DFT results

Li2ThN2 (P-3) by r²SCAN => computed smallest direct gap 2.760 eV
tetragonal AgCd$_{2}$CCl (P4/mmm) by WC => computed smallest direct gap 0.627 eV
rhombohedral WO$_{2}$ (tungsten dioxide) (R3m) by LAK => computed smallest direct gap 1.695 eV
WTe2, sheet by r2SCAN+rVV10 => computed smallest direct gap 1.173 eV
Ta2O5 (Pbam) by PBE0@PBE => computed smallest direct gap 5.549 eV [expt.: Ta2O5 (Amm2): band gap = 4.0 eV (powder, diffuse reflectance)]
monoclinic GaAl$_{2}$P$_{3}$ (Cm), uniaxially strained by +3% along [001] by PBE0@PBE => computed smallest direct gap 3.182 eV
2H-copper gallium oxide by GW (G₀W₀@PBE) => computed smallest direct gap 2.878 eV [expt.: CuGaO2 (Pna21): band gap = 1.47 eV (powder, diffuse reflectance absorption edge)]
Ca2Cd2SbAsI2 (Fmm2), +1.2% shear strain between [001] and [100] by PW91 => computed smallest direct gap 1.444 eV
rhombohedral germanium telluride, uniaxially strained by +0.5% along [11$\bar{2}$0] by PBE0@PBE => computed smallest direct gap 1.243 eV
cubic AlGe$_{2}$TaO$_{6}$ (Fm$\bar{3}$m), under an applied pressure of 5 GPa by HSE06@PBE => computed smallest direct gap 3.173 eV
trigonal CdZnS$_{2}$ (P3m1), uniaxially strained by +2% along [0001] by HSEsol => computed smallest direct gap 2.226 eV
tetragonal BaSr$_{2}$Zr$_{3}$O$_{9}$ (P4/mmm) by PBE => computed smallest direct gap 3.584 eV
cubic Li$_{5}$SbO (F$\bar{4}$3m) by PBE0@PBE => computed smallest direct gap 2.115 eV
monoclinic InGa$_{2}$AlAs$_{4}$ (Pm), uniaxially strained by +2.4% along [010] by GW (G₀W₀@PBE) => computed smallest direct gap 1.117 eV
YLuTa2O8 (C2), +1% uniaxial strain along [010] by PBE0@PBE => computed smallest direct gap 6.892 eV
Al2SeS (P-6m2) by PBE0@PBE => computed smallest direct gap 3.769 eV
Mo2S3Te (Imm2), +2.25% biaxial strain in the (010) plane by PBE+D3(BJ) => computed smallest direct gap 0.415 eV
BaAl2TiO6 (R32) by LDA => computed smallest direct gap 1.636 eV
wurtzite AlP (P63mc), -1.2% biaxial strain in the (11-20) plane by PBE0@PBE => computed smallest direct gap 3.788 eV [expt.: unstrained AlP (F-43m): smallest direct gap = 3.62 eV (experimental value from Madelung's handbook)]
K2NiF4-type barium orthostannate, biaxial ε$_{∥}$ = -2.4%, (001) plane by PBE => computed smallest direct gap 2.988 eV
tetragonal copper iodide, uniaxially strained by +1% along [110] by r2SCAN+rVV10 => computed smallest direct gap 1.990 eV [expt.: unstrained CuI (F-43m): band gap = 3.1 eV (approximate value)]
CdSnS2 (R3m), +1.5% uniaxial strain along [1-100], other dimensions held by PBE0@PBE => computed smallest direct gap 1.250 eV
trigonal Zn$_{2}$SSe (P3m1), biaxial ε$_{∥}$ = -3.6%, (0001) plane by LDA => computed smallest direct gap 1.236 eV
rhombohedral NaOH (sodium hydroxide) (R3m) by GW (G₀W₀@PBE) => computed smallest direct gap 6.317 eV
monoclinic ZrTiCl$_{8}$ (P2), biaxial ε$_{∥}$ = +1.5%, (001) plane by HSE06 => computed smallest direct gap 3.774 eV
orthorhombic GaAlAsSb (Pmm2), uniaxially strained by +1% along [100] by mBJ => computed smallest direct gap 0.955 eV
orthorhombic PbBr$_{2}$ (lead(II) bromide) (Cmce), biaxial ε$_{∥}$ = -0.5%, (001) plane by HSE06 => computed smallest direct gap 3.297 eV [expt.: unstrained PbBr2 (Pnma): optical gap = 3.97 eV (8 K, polarized reflectance)]
MgCdO2 (P3m1) by r²SCAN => computed smallest direct gap 1.285 eV
cubic Ba$_{2}$ZrPbO$_{6}$ (Fm$\bar{3}$m), biaxial ε$_{∥}$ = +0.75%, (111) plane by r2SCAN+rVV10 => computed smallest direct gap 2.600 eV
orthorhombic CuPS$_{2}$ (Pnma) by HSE06 (remark: doubtful: the step to a band edge, which was taken from another method's bands, may not hold here) => computed smallest direct gap 1.119 eV
trigonal TiSiC$_{2}$ (P3m1), uniaxially strained by -0.8% along [11$\bar{2}$0] by PBEsol => computed smallest direct gap 0.786 eV
tetragonal Pb$_{2}$HfTiO$_{6}$ (I4/m), biaxial ε$_{∥}$ = +1.6%, (001) plane by GLLB-SC => computed smallest direct gap 3.994 eV